trigonal ZnGeN2 (space group P3m1, no. 156) / PET-OMat-S (machine-learned potential) / energy relative to the ordered Pna21 structure 184.5 meV/atom
orthorhombic samarium ruthenium iron boride (Sm3Ru4Fe4B6) (space group Fmmm, no. 69) / DFT (PBE) / lattice constant a 5.272 Å / unit-cell edge length b 9.745 Å / cell parameter along the c axis 17.23 Å
orthorhombic ordered NiGe0.5Si0.5 (space group Pmn2_1, no. 31) / DFT-LDA / cell volume per atom 12.1 Å³/atom
Ba2HfTaO6 (space group P4/mmm), -3.6% uniaxial strain along [001] / r2SCAN meta-GGA (remark: doubtful: the k-mesh, or the interpolation on it, may be too coarse) / density of states within about 0.2 eV of the Fermi energy 0.197 states/eV per atom
tetragonal intermetallic Fe2PtNi9 (space group P4/mmm, no. 123) / WC / density of states within about 0.4 eV of the Fermi energy 1.098 states/eV per atom / spin polarization near EF -52.47 % / max. atomic spin moment ms 2.897 μB
tetragonal mercury scandium sulfide (HgSc2S4) (space group P-42m, no. 111) / DFT-LDA / CBM effective mass 0.28 m_e
Ir3CuAl12 (space group Pmm2) / DFT (PBE) / cell volume per atom 15.6 Å³/atom
trigonal magnesium zinc oxide (MgZn5O6) (space group P3m1, no. 156), +1.5% uniaxial strain along [1-100] / DFT (PBEsol) / computed min. direct gap 0.907 eV
In5AlAs6 (space group P-4m2), on the lattice of In5AlP6 / DFT (PBEsol) / computed energy gap 0.49 eV
tetragonal HfWCN (space group P4/mmm, no. 123) / DFT (PBEsol) / ΔEf -0.81 eV atom⁻¹
orthorhombic intermetallic FeCoNi2 (space group Pmm2, no. 25), +1% uniaxial strain along [001], other dimensions held / optB86b-vdW / density of states within about 0.2 eV of the Fermi energy 1.039 states/eV per atom / mean Fermi velocity ⟨vF⟩ 2.605 10⁵ m/s / spin polarization near EF -68.01 % / max. atomic spin moment ms 2.589 μB / strain energy 1.066 meV/atom / uniaxial normal stress (compression negative) 3.258 GPa
ZrTi3Si4 (space group Pmc21), Pmc21 order with 40% unlike pairs / SevenNet-l3i5 (machine-learned potential) / cell volume per atom 15.7 Å³/atom
monoclinic CaCH2Se3Cl (space group C2/m, no. 12) / SevenNet-0 (machine-learned potential) (remark: without LO-TO splitting) / top zone-centre optical mode 2091 cm⁻¹
Tl2SnPbI6 (space group P4/m), on the lattice of Cs2SnPbI6 / HSEsol / computed min. direct gap 1.768 eV
HfSnS4 (space group P-3m1) / DFT (PBE) / CBM effective mass 0.45 m_e
monoclinic intermetallic NiAl (space group C2/m, no. 12), +2% biaxial strain in the (010) plane / DFT-LDA / cell volume per atom 12.1 Å³/atom [lab value: unstrained NiAl (Pm-3m): volume 11.96 Å³/atom (diffraction)]
fcc Ru / DFT (PBEsol) / cell volume per atom 13.3 Å³/atom [lab value: Ru (P63/mmc): volume 13.55 Å³/atom (diffraction)]
rhombohedral iron lanthanum bismuth oxide (FeLa2BiO6) (space group R-3, no. 148) / DFT (PBE) / cell volume per atom 15.1 Å³/atom
orthorhombic TiSiO4 (space group Cmmm, no. 65), +1.6% biaxial strain in the (001) plane, other dimensions held / DFT (PBE) / strain energy 6.409 meV/atom / direction-averaged in-plane stress σip (positive for tension) 7.041 GPa
α-cristobalite SiO2 (space group P4_12_12, no. 92) / PBE+D3(BJ) / cell volume per atom 13.8 Å³/atom [lab value: volume 14.40 Å³/atom (338 K, diffraction)]
orthorhombic V4Fe4CO (space group Pmmm, no. 47) / DFT (PBEsol) (remark: doubtful) / cell volume per atom 11.0 Å³/atom
monoclinic ordered Si2.5Ge0.5N4 (space group Pm, no. 6), +1.5% biaxial strain in the (001) plane / r2SCAN meta-GGA (remark: doubtful) / strain energy 6.712 meV/atom
rhombohedral scandium indium gallium nitride (Sc2In2GaN5) (space group R3m, no. 160), +1.5% biaxial strain in the (0001) plane / DFT-LDA / computed energy gap 1.66 eV
rhombohedral copper aluminum telluride (CuAlTe2) (space group R-3m, no. 166) / DFT (PBE) / density of states within about 0.2 eV of the Fermi energy 0.472 states/eV per atom / mean Fermi velocity ⟨vF⟩ 5.581 10⁵ m/s
CdHgSTe (space group P4/mmm) / r2SCAN+SOC / cell volume per atom 24.5 Å³/atom
BaSiCS, 2D form, on the lattice of PbSiCS / DFT (PBEsol) (remark: doubtful: the gap is so narrow that the bands may be crossed or inverted) / computed min. direct gap 0.353 eV
cubic intermetallic TiCo2Bi (space group Fm-3m, no. 225) / DFT-LDA (remark: doubtful) / density of states within about 0.2 eV of the Fermi energy 1.330 states/eV per atom
rhombohedral nickel indium antimonide (Ni4In7Sb) (space group R3m, no. 160), +2.4% biaxial strain in the (0001) plane, other dimensions held / DFT-LDA / density of states within about 0.4 eV of the Fermi energy 0.444 states/eV per atom / strain energy 14.78 meV/atom / direction-averaged in-plane stress σip (positive for tension) 4.877 GPa
monoclinic MgSiO3 (space group Cm, no. 8), -1.5% biaxial strain in the (100) plane / DFT (PBEsol) / strain energy 1.719 meV/atom / direction-averaged in-plane stress σip (positive for tension) -2.186 GPa
orthorhombic strontium hafnium zirconium oxide (Sr3HfZr2O9) (space group Cmmm, no. 65) / DFT (PBEsol) (remark: doubtful) / mh* (harmonic average over directions) 1.227 m_e
tetragonal ordered EuSe0.5Te0.5 (space group P4/mmm, no. 123) / DFT (PBEsol) / mean Fermi velocity ⟨vF⟩ 1.446 10⁵ m/s / max. atomic spin moment ms 6.589 μB
α-Si3N4, -0.5% biaxial strain in the (0001) plane / PBE+D3(BJ) / mh* (harmonic average over directions) 1.472 m_e